* Sr₂SbH (P4/nmm): DFT (LDA) cell volume per atom 25.4 Å³/atom
* RhEuSi (P4/nmm): hybrid DFT (HSE06) (remark: doubtful: it relaxed to a cell whose proportions differ from the given one's by over 8%) cell volume per atom 22.6 Å³/atom
* ZnPdPtTi (I4̄m2): BLYP cell volume per atom 15.8 Å³/atom
* niobium carbide (NbC) (Cmcm): DFT (r2SCAN) cell volume per atom 12.4 Å³/atom; vs experiment: NbC (Fm-3m): volume 11.16 Å³/atom (diffraction)